Calculated properties

When the lanthanum scandium silicide La2Sc2Si3 [P-6m2] (pressurized to 1.5 GPa) is calculated with DFT (LDA), the volume per atom is 26.7 Å3/atom. When AlInBN3 [P3m1] is calculated with r2SCAN+rVV10, the E_f is -0.54 eV atom⁻¹. We ran DFT (LDA) on Pt2Sn2S7Se [P3m1] ((0001) biaxial strain, ε = -0.75%) and found that its me* is 0.36 m0. We ran DFT-PBE on Fe2CoPdNi4 [C2/m] (-0.75% uniaxial strain along [010]) and found that its DOS near EF (about ±0.2 eV) is 0.749 states/eV per atom, its DOS spin polarization near EF is -59.29 %, its largest atomic spin magnetic moment is 2.906 μ_B, its ΔE vs. the undeformed cell is 0.306 meV/atom and its σ (uniaxial, tension positive) is -1.060 GPa. We ran DFT-PBEsol on ZnMgPI [P3m1] (pressurized to 2 GPa) and found that its me* is 0.19 m0. When zirconium silicate [P2] is calculated with MACE-MPA-0 (machine-learned potential), the volume per atom is 19.4 Å3/atom. As measured, ZrSiO4 (I41/amd) has a volume of 10.95 Å³/atom (diffraction). We ran HSE06@PBE on the rhenium sodium chloride ReNa2Cl6 [R-3] (lattice parameters set to ReAg2Cl6 values) and found that its calculated energy gap is 2.65 eV. When zinc silicon arsenide [R3m] is calculated with DFT-PBEsol, the DOS near EF (about ±0.2 eV) is 0.158 states/eV per atom and the average Fermi velocity is 4.288 10⁵ m/s. We ran DFT-PBE on PZT 60/40 [R3m] ((0001) biaxial strain, ε = -2.4%) and found that its a is 5.673 Å, its unit-cell edge length c is 36.95 Å, its density is 7.961 g/cm3, its avg. NN distance rNN is 2.071 Å, its shortest bond length from O to its first coordination sphere is 1.870 Å and its longest O–X distance (X = first-shell neighbor) is 2.481 Å. When cubic CsPbBr3 [Pm-3m] (+1.8% shear strain between [110] and [001]) is calculated with DFT-PBEsol, the ΔE vs. the undeformed cell is 0.166 meV/atom and the shear stress component is 0.073 GPa. When the cadmium zinc sulfide CdZn2S3 [P3m1] (under uniaxial strain of +3% in the [11-20] direction) is calculated with HSE06@PBE, the calculated Eg^dir is 2.303 eV. We ran PET-MAD-S 1.6 (machine-learned potential) on NbHfCN [P3m1] and found that its Hill shear modulus is 169.7 GPa, its modulus of elasticity (Hill average) is 421.6 GPa, its c11 is 512.5 GPa, its c12 is 158.2 GPa, its c13 is 129.4 GPa and its c33 is 594.4 GPa.